compound	space group	functional	volume per atom [Å³ per atom]	measured
Sc₂AlN₃	C2/m	PBEsol	10	-
InGaSSe	R3m	PBE+D3(BJ)	25	-
AlAs	-	PBE	24	volume 22.67 Å³/atom (diffraction)
ThFe3	R-3m	PBEsol	15	volume 16.27 Å³/atom (diffraction)
VSnS4	C2/m	PBE+D3(BJ)	20	-
CdZnSeS	I2₁2₁2₁	PBEsol	23	-
BiSbSeTe₂	P2/m	PET-OMat-S+D3(BJ) (machine-learned potential)	31	-
Hf₂BO	R-3m	PBEsol	13	-
AuAg	R-3m	PET-MAD-S 1.6 (machine-learned potential)	18	-
GeCrTe₃	R-3	PET-OMat-S+D3(BJ) (machine-learned potential)	26	volume 27.36 Å³/atom (270 K, diffraction)
Zn₃SeTe₂	F222	PBE	27	-
ordered Zr₀.₇₅Ti₀.₂₅Li	I4mm	PET-OMat-S (machine-learned potential)	21	-
ZrTaSi4	F222	PET-OMat-S (machine-learned potential)	16	-
LiNbO3-type MgSiO₃	-	PBE	9	MgSiO3 (Pbca): volume 10.40 Å³/atom (diffraction)
ordered Zr₀.₅Ti₀.₅O₂	Pmn2₁	rigid-ion Morse (force field)	19	-
HfZrSi₂C₄	Cm	r2SCAN+rVV10	13	-
Ta₆AsP₅	P-62m	PBEsol	16	-
ordered W₀.₅Mo₀.₅Te₂	Pmn2₁	PBE+D3(BJ)	24	-
trigonal Se	-	PET-OMAD-S+D3(BJ) (machine-learned potential)	22	volume 27.10 Å³/atom (diffraction)
tetrataenite (NiFe)	-	PBEsol	11	volume 11.49 Å³/atom (diffraction)
WTiO₄	Cmmm	PET-MAD-S 1.6 (machine-learned potential)	11	-
CaSnO₃	Pnma	PET-OMat-S+D3(BJ) (machine-learned potential)	13	volume 12.42 Å³/atom (diffraction)
ordered Sn₀.₂Si₀.₇Ge₀.₁	Cm	r²SCAN	23	-
LaYSe2	P4/mmm	LDA	25	-